First-principles data

crystal  symmetry  method  remark  result  lab value
hexagonal gallium nitride  -  PBEsol  -  shear modulus (VRH average) 105.0 GPa; Hill-averaged Young's modulus 265.0 GPa; elastic stiffness coefficient c11 336.8 GPa; elastic stiffness coefficient c12 124.9 GPa; elastic stiffness coefficient c13 92.34 GPa; elastic stiffness coefficient c33 375.3 GPa  shear modulus = 123 GPa (isotropic average of measured elastic constants), Young's modulus = 320 GPa, C11 = 360.7 GPa (wurtzite, 0 K, antenna-transmission acoustic resonance), C12 = 145 GPa (single crystal, 300 K), C13 = 106 GPa (wurtzite, single crystal, bulk), C33 = 379 GPa (wurtzite)
Ca2TiSnO6  P4/mmm  rigid-ion Morse (force field)  -  shear modulus (VRH average) 99.33 GPa; Hill-averaged Young's modulus 248.6 GPa; elastic stiffness coefficient c11 301.8 GPa; elastic stiffness coefficient c12 96.35 GPa; elastic stiffness coefficient c13 98.91 GPa; elastic stiffness coefficient c33 308.7 GPa  -
double perovskite cesium silver indium bromide  -  PBEsol  doubtful  shear modulus (VRH average) 7.08 GPa; Hill-averaged Young's modulus 19.62 GPa; elastic stiffness coefficient c11 34.55 GPa; elastic stiffness coefficient c12 25.76 GPa; elastic stiffness coefficient c44 9.74 GPa; νH 0.386  -
LiY₆Ca  P6̄m2, No. 187  PET-MAD-S 1.6 (machine-learned potential)  -  shear modulus (VRH average) 13.87 GPa; Hill-averaged Young's modulus 36.19 GPa; elastic stiffness coefficient c11 51.35 GPa; elastic stiffness coefficient c12 25.47 GPa; elastic stiffness coefficient c13 16.32 GPa; elastic stiffness coefficient c33 58.42 GPa  -
Nb₂SnBaO₆  P4/mmm, No. 123  MACE-MPA-0 (machine-learned potential)  -  shear modulus (VRH average) 49.25 GPa; Hill-averaged Young's modulus 135.1 GPa; elastic stiffness coefficient c11 298.4 GPa; elastic stiffness coefficient c12 116.1 GPa; elastic stiffness coefficient c13 120.0 GPa; elastic stiffness coefficient c33 267.6 GPa  -
rock salt magnesium selenide  -  PBEsol  -  shear modulus (VRH average) 44.66 GPa; Hill-averaged Young's modulus 109.2 GPa; elastic stiffness coefficient c11 128.4 GPa; elastic stiffness coefficient c12 33.98 GPa; elastic stiffness coefficient c44 43.04 GPa  -
cubic zirconium nitride  -  PET-MAD-S 1.6 (machine-learned potential)  -  shear modulus (VRH average) 132.2 GPa; Hill-averaged Young's modulus 327.6 GPa; elastic stiffness coefficient c11 477.9 GPa; elastic stiffness coefficient c12 75.13 GPa; elastic stiffness coefficient c44 99.06 GPa; νH 0.239  shear modulus = 157 GPa (cubic rocksalt), Young's modulus = 510 GPa (fcc), C11 = 471 GPa (rock salt), C12 = 88 GPa (rock salt), C44 = 138 GPa (rock salt), Poisson's ratio = 0.25
Ti₂HfN₃  P3̄m1, No. 164  MACE-MPA-0 (machine-learned potential)  -  shear modulus (VRH average) 150.0 GPa; Hill-averaged Young's modulus 376.1 GPa; elastic stiffness coefficient c11 454.3 GPa; elastic stiffness coefficient c12 150.0 GPa; elastic stiffness coefficient c13 165.8 GPa; elastic stiffness coefficient c33 422.1 GPa  -